Computed values

In experiments on NdFeO3 (Pnma), the formation enthalpy is -1360 kJ/mol (compiled experimental thermochemistry). r²SCAN+D3 gives NdFeO3 [Pnma, orthorhombic] a formation energy from the elements of -2.8 eV atom⁻¹.
PBE gives alpha-AgGaO2 [R-3m] a formation energy from the elements of -1.2 eV atom⁻¹.
Measurements on LaRh (Cmcm) find a formation enthalpy of -0.584 eV/atom (298 K, high temperature calorimetry). r²SCANh predicts that LaRh [Cmcm, orthorhombic] has a formation energy from the elements of -0.8 eV atom⁻¹.
In the lab, MgS (Fm-3m) shows a formation enthalpy of -348 kJ/mol (niningerite, 298.15 K). PBE+D3 gives rocksalt MgS [Fm-3m, cubic] a formation energy from the elements of -1.6 eV atom⁻¹.
HSEsol predicts that Cs2Ba3(P2O7)2 [P212121] has a formation energy from the elements of -2.8 eV atom⁻¹.
Experiment gives PtGe (Pnma) a formation enthalpy of -90.79 kJ/mol (direct synthesis calorimetry). BLYP gives orthorhombic PtGe a formation energy from the elements of -0.4 eV atom⁻¹.
r²SCAN0 gives BiTaO4 [Pnna, orthorhombic] a formation energy from the elements of -2.4 eV atom⁻¹.
Experiment gives VPt3 (I4/mmm) a formation enthalpy of -110 kJ/mol, or -0.284 eV/atom (direct synthesis calorimetry at 1473 K). PBE gives D022 VPt3 a formation energy from the elements of -0.5 eV atom⁻¹.
OFR2 gives Sr2Si5N8 [Pmn21, orthorhombic] a formation energy from the elements of -1.3 eV atom⁻¹.
PBE predicts that Zn3In2S6 [P3m1, trigonal] has a formation energy from the elements of -0.6 eV atom⁻¹.
Experiment gives CdGeAs2 (I-42d) a formation enthalpy of -64.8 kJ/mol. LAK predicts that chalcopyrite CdGeAs2 [I-42d, tetragonal] has a formation energy from the elements of -0.2 eV atom⁻¹.
rev-vdW-DF2 predicts that CuNb3O8 [P21/c, monoclinic] has a formation energy from the elements of -2.5 eV atom⁻¹.
BLYP gives BaSn5 [P6/mmm] a formation energy from the elements of -0.2 eV atom⁻¹.
MS2 gives TiAu2 [I4/mmm] a formation energy from the elements of -0.5 eV atom⁻¹.
As measured, CoTiO3 (R-3) has a formation enthalpy of -1207 kJ/mol (298 K). r²SCAN+rVV10 gives ilmenite CoTiO3 a formation energy from the elements of -2.5 eV atom⁻¹.
optB88-vdW predicts that kesterite Cu2ZnGeS4 [I-4] has a formation energy from the elements of -0.5 eV atom⁻¹.
Experimentally, TiN (Fm-3m) has a formation enthalpy of -338 kJ/mol (cubic, 298 K). vdW-DF3-opt2 predicts that rocksalt TiN has a formation energy from the elements of -2.0 eV atom⁻¹.
In the lab, ZnFe2O4 (Fd-3m) shows a formation enthalpy of -1.745 eV/atom (298 K). vdW-DF2 gives franklinite (ZnFe2O4) a formation energy from the elements of -1.5 eV atom⁻¹.
rVV10 predicts that NdAlGe [I41md, tetragonal] has a formation energy from the elements of -0.6 eV atom⁻¹.
r²SCAN+D4 predicts that full-Heusler Ru2TiGe has a formation energy from the elements of -0.8 eV atom⁻¹.
LAK gives LiSrBO3 [P21/c] a formation energy from the elements of -2.8 eV atom⁻¹.
optB88-vdW predicts that AuCu3-type LuPt3 has a formation energy from the elements of -1.1 eV atom⁻¹.
Experiment gives KIO3 (P1) a formation enthalpy of -124.49 kcal/mol. BLYP predicts that rhombohedral KIO3 [R3m, rhombohedral] has a formation energy from the elements of -0.9 eV atom⁻¹.
B3LYP gives La2O2Te [I4/mmm, tetragonal] a formation energy from the elements of -3.3 eV atom⁻¹.